Within PET-OMat-S (machine-learned potential), Hf4NbVGe4 (P4/m, no. 83) is found to have an isotropic aggregate V_S of 2.862 km s⁻¹ and a Debye temperature from elastic constants of 362.1 K.
The (100) surface of RbGdTe4 (P4/nbm, no. 125) (thickness t = 6.8 Å) was studied in HSE06 hybrid DFT, where its net magnetic moment μ equals 1.17 Bohr magnetons per atom.
The (11-20) surface of VGe2 (P6222) (6.3 Å film) was studied in r2SCAN+D3(BJ)-ATM, where its density of electronic states g(E) within roughly 0.2 eV on either side of the Fermi level equals 0.570 states/eV per atom.
Within PBEsol+D3, Mg2CdHg5S8 (I-42m, no. 121) (remark: doubtful: it includes the strain energy of another functional's geometry) is found to have a ΔH_f of -0.67 eV atom⁻¹.
Within r2SCAN meta-GGA, a W substitutional on Mo (WMo) in HfZr2MoC4 (R3m, no. 160) (substituted fraction x = 1/4) (remark: doubtful: the cells may differ in a second way, such as a distortion that only some of them made, so their differences needn't come from the stated change) is found to have a density of electronic states g(E) within roughly 0.4 eV on either side of the Fermi level of 0.238 states/eV per atom.
In the lab, YInO3 (P63cm) shows a band gap of 3.8 eV (powder, diffuse reflectance edge). YInO3 (P63cm, no. 185) was studied in DD-RSH-CAM, where its theoretical widest DOS gap near the Fermi level E_F equals 4.553 eV and its theoretical electronic gap between occupied and empty levels equals 4.553 eV.
The (10-10) surface of Ag5Se (P-62m, no. 189) (thickness t = 8.7 Å) was studied in HISS, where its theoretical E_g equals 0.00 eV.
Within HSE06 hybrid DFT, a neutral Rh monovacancy (VRh) (4-fold site) in SrRh6SbAs3 (P-6m2, no. 187) (simulation box of 33 atoms) is found to have a density of electronic states g(E) within roughly 0.4 eV on either side of the Fermi level of 0.375 states/eV per atom.
Within DFT-LDA, an Au substitutional on Ni (AuNi) in Ag3Cu2NiSn2 (P-4m2, no. 115) (substituted fraction x = 1/4) is found to have a density of electronic states g(E) within roughly 0.4 eV on either side of the Fermi level of 0.338 states/eV per atom.
ZrGa2Al3 (C2/c) was studied in HSE06 hybrid DFT (remark: doubtful: it includes the strain energy of another functional's geometry), where its ΔH_f equals -0.32 eV atom⁻¹.
When LiSn (P2/m) is measured, the band gap is 0 eV (metallic, no gap). β-LiSn (I41/amd) was studied in optB86b-vdW, where its theoretical E_g equals 0.00 eV.
Ti3ZnO (Cmcm) was studied in r2SCAN meta-GGA, where its density of electronic states g(E) within roughly 0.4 eV on either side of the Fermi level equals 0.658 states/eV per atom.
The (100) surface of AgTeI (C2/m, no. 12) (thickness t = 10.9 Å) was studied in HSE06 hybrid DFT, where its theoretical E_g equals 0.96 eV.
The (110) surface of La3Pt2Si4 (C2/m) (7.8 Å film) was studied in DFT (PBEsol), where its density of electronic states g(E) within roughly 0.2 eV on either side of the Fermi level equals 0.675 states/eV per atom.
Within HSE06 hybrid DFT, the (10-10) surface of Hf3Ti3Ge2Si (P-62m, no. 189) (thickness t = 12.1 Å) is found to have a density of electronic states g(E) within roughly 0.2 eV on either side of the Fermi level of 0.549 states/eV per atom.
Within r2SCAN meta-GGA, LaAg2Al2 (Fmmm, no. 69) is found to have a lattice constant a of 6.176 Å, a b-axis length of 6.167 Å, a c-axis lattice parameter of 11.30 Å, a crystal density of 6.307 g/cm3, a mean nearest-neighbour distance of 2.770 Å and a mean La–neighbor distance (16 nearest neighbors) of 3.474 Å.
When undoped BaO (phase not stated) is measured, the band gap is 3.98 eV (2 K, direct, at X). Within GAM, Lu substituting for Ba in NiAs-type BaO (P63/mmc) (4.17% Lu) is found to have a theoretical widest DOS gap near the Fermi level E_F of 2.570 eV and a theoretical electronic gap between occupied and empty levels of 0.000 eV.
A neutral Pt-on-Ni antisite defect (PtNi) (site 3 of 3) in PtNi3O6 (R3, no. 146) (simulation box of 40 atoms) was studied in r2SCAN meta-GGA, where its total spin magnetic moment of the cell equals 0.000 μ_B and its maximum site-projected spin moment equals 1.652 μ_B.
A Zn substitutional on Cu (ZnCu) in Ta2CuAl5 (P4/mmm, no. 123) (substituted fraction x = 1/4) was studied in r2SCAN meta-GGA, where its energy of substitution equals -0.70 eV.
The (100) surface of MgZn2S2Se (Imm2) (5.8 Å film) was studied in BEEF-vdW (remark: doubtful: it includes the strain energy of another functional's geometry), where its E_surf equals 0.50 J/m2.
The (110) surface of ZrAg4 (I4/m, no. 87) (thickness t = 9.2 Å) was studied in DFT-LDA, where its electron work function equals 4.49 eV.
Within r2SCAN+rVV10, WMoAl2 (P4mm) is found to have a density of electronic states g(E) within roughly 0.2 eV on either side of the Fermi level of 0.421 states/eV per atom and a mean magnitude of the group velocity on the Fermi surface of 5.027 10⁵ m/s.
A neutral O monovacancy (VO) (site 3 of 3) in BaCoS2O8 (C2/m, no. 12) (simulation box of 36 atoms) was studied in vdW-DF2, where its total spin magnetic moment of the cell equals 9 μ_B and its maximum site-projected spin moment equals 2.635 μ_B.
Within DFT (PBEsol), a La substitutional on Ba (LaBa) (14-fold site) in Ba5Au2Bi (Fmmm, no. 69) (substituted fraction x = 1/20) (remark: doubtful: the moment doesn't fit the electron count, so bands are partly filled on this k-mesh) is found to have a total spin magnetic moment of the cell of 0.692 μ_B and a maximum site-projected spin moment of 0.020 μ_B.
The (100) surface of Ni3Fe (P4/nmm, no. 129) (thickness t = 6.1 Å) was studied in HSE06 hybrid DFT (remark: doubtful: it includes the strain energy of another functional's geometry), where its E_surf equals 1.70 J/m2.
Within r2SCAN+rVV10, the (100) surface of ScGeSe (P4/nmm) (7.3 Å film) is found to have a theoretical E_g of 0.31 eV.
Within r2SCAN+SOC, Ta substituting for Ir in D019 WIr3 (P63/mmc) (1 in 18) is found to have a density of electronic states g(E) within roughly 0.4 eV on either side of the Fermi level of 0.571 states/eV per atom.
Ta3NbPt12 (Fmm2, no. 42) was studied in DFT (PBEsol), where its ΔH_f equals -0.73 eV atom⁻¹.
A S substitutional on O (SO) (site 2 of 4) in CaSbO4 (P-1, no. 2) (substituted fraction x = 1/16) was studied in DFT (PBEsol), where its theoretical widest DOS gap near the Fermi level E_F equals 2.314 eV and its theoretical electronic gap between occupied and empty levels equals 2.314 eV.
The (100) surface of BaCaTe4 (P4/nbm, no. 125) (thickness t = 10.3 Å) was studied in DFT (PBEsol), where its ionization potential (IP) equals 4.58 eV.
Within DFT-LDA, Nb2VB6 (R-3m, no. 166) is found to have a density of electronic states g(E) within roughly 0.4 eV on either side of the Fermi level of 0.422 states/eV per atom.
Within DFT-LDA, a neutral As monovacancy (VAs) (site 3 of 3) in InGa6P4As3 (Cm, no. 8) (supercell size: 42 atoms, reference: pure elements) (remark: doubtful: it includes the strain energy of another functional's geometry) is found to have an E_form of 3.54 eV.